crystal	space group	system	theory	remark	result	lab value
ZrAuIn intermetallic	Cmcm, #63	-	PET-OMAD-S (machine-learned potential)	-	softest optical mode frequency at q = 0 (negative if unstable) 73.59 cm-1	-
SrHfPd2Al intermetallic	I-4m2, #119	-	GGA-PBEsol	-	density of states within about 0.2 eV of the Fermi energy 0.925 states/eV per atom; intraband plasma frequency ω_p (isotropic average) 3.651 eV; in-plane Drude plasma frequency 3.932 eV; Drude plasma frequency for light polarized along c 3.011 eV; ρ × λ (directional average) 13.33 10⁻¹⁶ Ω m²; ρ_0λ within the basal plane 12.08 10⁻¹⁶ Ω m²	-
Pb4CdS3Se2	I4mm	-	r²SCAN	-	electron band mass 0.21 m_0	-
O2Si	Ibam, #72	-3.6% [100] uniaxial strain, lateral dimensions fixed	DD-RSH-CAM	-	calculated minimum direct energy gap 11.00 eV	unstrained O2Si (P42/mnm): optical gap = 8.75 eV (single crystal, 290 K, optical absorption threshold)
H4SeTe3Tl4	P1, #1	-	SevenNet-l3i5+D3(BJ) (machine-learned potential)	-	bulk modulus B 18 GPa	-
titanium indium nitride Ti2InN	R3m, #160	-	HSE	-	density of states within about 0.2 eV of the Fermi energy 0.414 states/eV per atom; Fermi velocity averaged over the Fermi surface 3.834 10⁵ m/s	-
Pd5Cd intermetallic	Cmmm, #65	-	GGA-PBEsol	-	enthalpy of formation -0.18 eV per atom	-
cesium gallium sulfide CsGaS2	R-3m, #166	-	DD-PBE0	-	calculated electronic band gap 2.62 eV	-
thallium rhodium fluoride TlRhF6	R-3, #148	-	GGA-PBEsol	doubtful	hole effective mass (harmonic mean over directions) 5.490 m_0	-
Rb2PdHg2Cl8	C2/m	+0.75% shear strain between [010] and [001]	GGA-PBEsol	-	strain energy -0.004 meV atom⁻¹; shearing stress (τ) 0.013 GPa	-
Cs2CaZn2Se3S	Cm	-	rev-vdW-DF2	doubtful: it includes the strain energy of another functional's geometry	enthalpy of formation -1.24 eV per atom	-
At2Cs2ORb2	I4/mmm, #139	-	SG4	-	calculated electronic band gap 1.01 eV	-
cesium thallium chloride Cs4TlCl5	I4, #79	under uniaxial strain of -1.2% in the [100] direction	r²SCAN	-	low-frequency dielectric constant 7.9	-
CaYZn intermetallic	Cm, #8	-	HISS+SOC	-	calculated electronic band gap 0.00 eV	-
TiNiSi2	P4/nmm	-	PET-OMAD-S (machine-learned potential)	-	arithmetic mean of the Voigt and Reuss shear moduli 90.61 GPa; polycrystalline Young's modulus (Hill) 223.2 GPa; stiffness matrix element C11 237.8 GPa; stiffness matrix element C12 113.0 GPa; stiffness matrix element C13 87.01 GPa; stiffness matrix element C33 205.8 GPa	-
Y2AgGa intermetallic	Amm2, #38	-	GGA-PBEsol	-	bulk modulus B 69 GPa	-
strontium copper telluride SrCu2Te2	I4/mmm, #139	under uniaxial strain of -1.2% in the [100] direction	HSE	-	calculated electronic band gap 1.09 eV	-
Al4P3Sb	Amm2, #38	under uniaxial strain of -2.4% in the [100] direction	GGA-PBEsol	-	mean atomic volume 22.2 Å³/atom	-
CdY2Ag intermetallic	P4/mmm, #123	+2.4% biaxial strain parallel to (001), zero out-of-plane strain	rSCAN	-	calculated electronic band gap 0.00 eV	-
CdPtAl5 intermetallic	P4/mmm, #123	-	GGA-PBEsol	-	mean atomic volume 17.6 Å³/atom	-
AsNbPTa	Pmm2, #25	-1% (001) biaxial strain	r²SCAN	-	density of states within about 0.2 eV of the Fermi energy 0.106 states/eV per atom; strain energy 3.994 meV atom⁻¹; average in-plane stress (σ_xx + σ_yy)/2 (tensile > 0) -3.766 GPa	-
VPtS3Te	P3m1	-	SCAN	doubtful: it includes the strain energy of another functional's geometry	enthalpy of formation -0.64 eV per atom	-
Cu3Ga2 intermetallic	C2/m, #12	-	r²SCAN	-	enthalpy of formation -0.05 eV per atom	-
gallium aluminum nitride GaAlN2	R-3m, #166	under uniaxial strain of +1.6% in the [11-20] direction	PET-OMat-S (machine-learned potential)	-	mean atomic volume 9.2 Å³/atom	-